DFT results

Compound & Symmetry & Case & Method & Result & measured \\
\hline
tetragonal thallium monosulfide (101) & I4/mcm, No. 140 & d_slab = 5.1 Å & HSE06@PBE & calculated Eg^dir 2.296 eV & bulk TlS (α-NaFeO2 type, R-3m): optical gap = 1.0 eV (normal conditions, approximate, optical absorption) \\
LiSrBi (100) & P4/nmm, No. 129 & d_slab = 4.8 Å & PBEsol+D3(BJ) & calculated Eg^dir 0.473 eV & - \\
UO₂F₂ (uranium difluoride dioxide) & R3̄m, No. 166 & 2D sheet, 2-layer slab & r2SCAN+rVV10+SOC & calculated Eg^dir 2.200 eV & - \\
ordered MoSe₁.₅Te₀.₅ & C2/m, No. 12 & 2D sheet, 1L & HSE06+D3 & calculated Eg^dir 1.918 eV & MoSe1.5Te0.5 (alloy, P63/mmc): optical gap = 1.42 eV (1 layer, photoluminescence peak) \\
RbAuBr₄ (rubidium tetrabromoaurate(III)) & P2₁/c, No. 14 & (001) facet, d_slab = 4.4 Å & DFT (PBEsol) & calculated Eg^dir 1.489 eV & - \\
KYO₂ (112̄0) & P6₃/mmc, No. 194 & d_slab = 8.6 Å & N12-SX & calculated Eg^dir 2.626 eV & - \\
MgTl₂SiTe₄ (100) & I4̄2m, No. 121 & d_slab = 16.7 Å & DFT-LDA & calculated Eg^dir 0.785 eV & - \\
K₂Li₂HfSe₄ (010) & C2/m, No. 12 & d_slab = 6.0 Å & hybrid DFT (HSE06) & calculated Eg^dir 1.455 eV & - \\
Sr₂PtH₆ (110) & Cmce, No. 64 & d_slab = 10.2 Å & hybrid DFT (HSE06) & calculated Eg^dir 2.874 eV & - \\
2H-tungsten(IV) telluride & P6₃/mmc, No. 194 & - & r2SCAN+rVV10 & calculated Eg^dir 1.062 eV & - \\
In2SnTeO8 & Cmmm & (010) surface, 7.0 Å film & hybrid DFT (HSE06) & calculated Eg^dir 3.086 eV & - \\
NaCdSbS₃ (110) & C2/c, No. 15 & d_slab = 8.5 Å & PBEsol+D3(BJ) & calculated Eg^dir 0.793 eV & - \\
BeZn₂Te₃ & - & (100) thin film, approximately 8 Å thick, {110} in cubic notation & HISS & calculated Eg^dir 3.120 eV & - \\
OsBiSe & P2₁/c, No. 14 & - & DFT (PBEsol) & calculated Eg^dir 0.767 eV & - \\
Mg₂Zn₂S₃Te & Cm, No. 8 & - & HSE12 & calculated Eg^dir 2.497 eV & - \\
CsPSSe₂ (110) & Immm, No. 71 & d_slab = 5.7 Å & DFT (PBEsol) & calculated Eg^dir 1.584 eV & - \\
MgCuP & F4̄3m, No. 216 & - & hybrid DFT (HSE06) & calculated Eg^dir 1.753 eV & - \\
Zr₂TiO₆ & P4₂/mnm, No. 136 & - & HISS & calculated Eg^dir 5.105 eV & - \\
In2SbBi & I-42d & (110) surface, 9.4 Å film & hybrid DFT (HSE06) & calculated Eg^dir 0.897 eV & - \\
Hg2SeTe & Pmn21 & (010) surface, 9.0 Å film & HSE12s & calculated Eg^dir 1.212 eV & - \\
Ag₂GeO₃ (silver metagermanate) & Cmc2₁, No. 36 & (100) facet, d_slab = 14.5 Å & DFT (r2SCAN) & calculated Eg^dir 0.620 eV & - \\
Sr₄Sb₂O & I4mm, No. 107 & - & hybrid DFT (HSE06) & calculated Eg^dir 1.730 eV & - \\
Sr2LuBiO6 & P21/c & - & hybrid DFT (HSE06) & calculated Eg^dir 4.092 eV & - \\
Ba₂HgSb₂ & Cmc2₁, No. 36 & - & HSEsol & calculated Eg^dir 0.489 eV; direction-averaged hole mass mh (harmonic mean) 0.214 m0 & - \\
SrCaHgAs₂ (010) & Cmc2₁, No. 36 & d_slab = 17.0 Å & hybrid DFT (HSE06) & calculated Eg^dir 0.713 eV & - \\
AsSeCl & P2₁/m, No. 11 & - & PBEsol+D3(BJ) & calculated Eg^dir 1.110 eV & - \\
KSnFBr2 & P21/m & - & HSE06+D3 & calculated Eg^dir 3.849 eV & - \\
antifluorite dirubidium oxide (110) & - & d_slab = 19.0 Å & hybrid DFT (HSE06) & calculated Eg^dir 1.792 eV & - \\
CsBiSTe & R3m, No. 160 & - & hybrid DFT (HSE06) & calculated Eg^dir 2.014 eV & - \\
ScAsS (100) & P4/nmm, No. 129 & d_slab = 10.9 Å & hybrid DFT (HSE06) & calculated Eg^dir 1.040 eV & - \\
Tl₅InS₄ & C2/m, No. 12 & 2D sheet, 2-layer slab & hybrid DFT (HSE06) & calculated Eg^dir 1.532 eV & - \\
K₂S₂O₅ & P2₁/m, No. 11 & - & hybrid DFT (HSE06) & calculated Eg^dir 4.923 eV & - \\